{"compound": "MnVP2", "space_group": "Pmn2_1", "method": "MACE-MPA-0 (machine-learned potential)", "mean atomic volume [Å^3/atom]": 12.7}
{"compound": "GaAlSe3", "space_group": "Cc", "method": "RPBE+D3", "mean atomic volume [Å^3/atom]": 25.2}
{"compound": "InGa3Sb3As", "space_group": "Amm2", "method": "DFT (r2SCAN)", "mean atomic volume [Å^3/atom]": 28.9}
{"compound": "Sb2SSeTe", "space_group": "R3m", "method": "PBE+D3(BJ)", "mean atomic volume [Å^3/atom]": 26.9}
{"compound": "Pb2SeTe", "space_group": "R-3m", "method": "PET-OMAD-S (machine-learned potential)", "mean atomic volume [Å^3/atom]": 30.9}
{"compound": "wurtzite MgTe", "space_group": "P63mc", "method": "PBE+D3(BJ)", "mean atomic volume [Å^3/atom]": 33.5, "experiment": "volume = 32.42 Å³/atom (diffraction)"}
{"compound": "Si2CGe", "space_group": "R3m", "method": "SevenNet-l3i5 (machine-learned potential)", "remark": "doubtful: it relaxed to a cell whose proportions differ from the given one's by over 8%", "mean atomic volume [Å^3/atom]": 15.1}
{"compound": "LuLa", "space_group": "P-6m2", "method": "DFT (r2SCAN)", "mean atomic volume [Å^3/atom]": 33.6}
{"compound": "Al2CO", "space_group": "R3m", "method": "DFT (PBEsol)", "mean atomic volume [Å^3/atom]": 11.4}
{"compound": "2H-WTe2", "space_group": "P63/mmc", "method": "rev-vdW-DF2", "mean atomic volume [Å^3/atom]": 25.7}
{"compound": "HfW2GeO8", "space_group": "Immm", "method": "DFT (PBEsol)", "mean atomic volume [Å^3/atom]": 11.0}
{"compound": "InGa4As2P3", "space_group": "P1", "method": "DFT (PBEsol)", "mean atomic volume [Å^3/atom]": 22.1}
{"compound": "Ni3RuSi8", "space_group": "Pm-3m", "method": "PET-OMat-S (machine-learned potential)", "mean atomic volume [Å^3/atom]": 13.8}
{"compound": "Hf2SnSiO8", "space_group": "I-4m2", "method": "MACE-MPA-0+D3(BJ) (machine-learned potential)", "mean atomic volume [Å^3/atom]": 12.1}
{"compound": "Mg3Cd", "space_group": "P6_3/mmc", "method": "DFT (PBE)", "mean atomic volume [Å^3/atom]": 21.9}
{"compound": "BPC2", "space_group": "P222_1", "method": "DFT (PBEsol)", "mean atomic volume [Å^3/atom]": 8.2}